Simulation summary

| Formula | Symmetry | measured | Theory | Mean atomic volume [A^3/atom] |
|---|---|---|---|---|
| SrNdCuS3 | Pnma | - | r²SCAN | 23.0 |
| Ba2CoPdO6 | C2/m | - | r2SCAN+U | 13.5 |
| TlIn5Cl6 | C2/m | - | r2SCAN+rVV10 | 30.1 |
| Hf4Rh3Cu | I4/mmm | - | r²SCAN | 17.1 |
| BiCuP2Se6 | R-3 | volume 24.65 Å³/atom (293 K, diffraction) | r2SCAN+rVV10 | 25.2 |
| K3Ag2PbF9 | P-3m1 | - | r²SCAN | 17.9 |
| BaMg6Zn2 | P4/mmm | - | r²SCAN | 24.5 |
| NdPdScSe3 | P21/m | - | r²SCAN | 22.2 |